DFT-r2SCAN run on Ga2CaSiO6 (P2_1/c) finished: calculated minimum direct band gap = 4.24 eV
DFT-HSE06 run on CsBr2Cl (Pmma) finished: calculated minimum direct band gap = 3.28 eV
DFT-HSE06 run on alpha-NaAsF6 finished: calculated minimum direct band gap = 8.35 eV
DFT-HSE06 run on TiMgCa3N4 (P-1) finished: calculated minimum direct band gap = 3.15 eV
r²SCAN+rVV10 run on RhInF6 (R-3) finished: calculated minimum direct band gap = 2.28 eV
DFT-HSE06 run on PbCsSb (Imm2) finished: calculated minimum direct band gap = 0.90 eV
DFT-HSE06 run on NaCa2IO6 (R-3) finished: calculated minimum direct band gap = 5.29 eV
DFT-HSE06 run on thiogallate-type Al2CdSe4 finished: calculated minimum direct band gap = 3.09 eV [observed: band gap 3.07 eV (single crystal, 85 K, transmittance and reflectance)]
DFT-HSE06 run on ZnLiNaSe2 (P3m1) finished: calculated minimum direct band gap = 2.18 eV, ρ = 3.97 g/cm^3, energy relative to the most stable decomposition products = -13 meV/atom
DFT-HSE06 run on Ag2SeO4 (P31m) finished: calculated minimum direct band gap = 2.41 eV
DFT-HSE06 run on InAgNa2F6 (R3) finished: calculated minimum direct band gap = 4.63 eV, ρ = 4.34 g/cm^3, energy relative to the most stable decomposition products = 3 meV/atom
DFT-HSE06 run on NbRbB2O6 (Cc) finished: calculated minimum direct band gap = 5.20 eV
DFT-HSE06 run on GaRbF4 (P4/mbm) finished: calculated minimum direct band gap = 8.22 eV
DFT-r2SCAN run on Cr2C3N6 (R-3c) finished: calculated minimum direct band gap = 1.96 eV
DFT-HSE06 run on Ta2SrCl12 (I-42d) finished: calculated minimum direct band gap = 4.06 eV, calculated band gap including spin-orbit coupling = 3.96 eV
HSE06+D3 run on K5P3S8 (P1) finished: calculated minimum direct band gap = 3.89 eV, ρ = 2.24 g/cm^3, energy relative to the most stable decomposition products = 13 meV/atom
DFT-HSE06 run on W2MoTe2Se4 (Amm2) finished: calculated minimum direct band gap = 1.70 eV
DFT-HSE06 run on n = 3 Ruddlesden-Popper Ti3Ca4O10 finished: calculated minimum direct band gap = 4.05 eV
DFT-HSE06 run on VRbB2O6 (Cc) finished: calculated minimum direct band gap = 4.08 eV
DFT-HSE06 run on Cu2Ga2Se3S (C2) finished: calculated minimum direct band gap = 1.55 eV, ρ = 5.22 g/cm^3, energy relative to the most stable decomposition products = 5 meV/atom [observed: CuGaS0.5Se1.5 (alloy, I-42d): band gap 1.87 eV (experimental value quoted from Samanta)]
DFT-HSE06 run on Ga2SrO4 (Fd-3m) finished: calculated minimum direct band gap = 4.10 eV, ρ = 5.52 g/cm^3, energy relative to the most stable decomposition products = 238 meV/atom
DFT-HSE06 run on CsHfIO6 (P2/c) finished: calculated minimum direct band gap = 2.75 eV
DFT-HSE06 run on wurtzite InAs (P63mc) finished: calculated minimum direct band gap = 0.47 eV [observed: InAs (wurtzite, P63mc): band gap 0.44 eV (nanostructure, 300 K, polarized photocurrent spectroscopy)]
DFT-HSE06 run on Ti2ZrS6 (C2/m) finished: calculated minimum direct band gap = 1.08 eV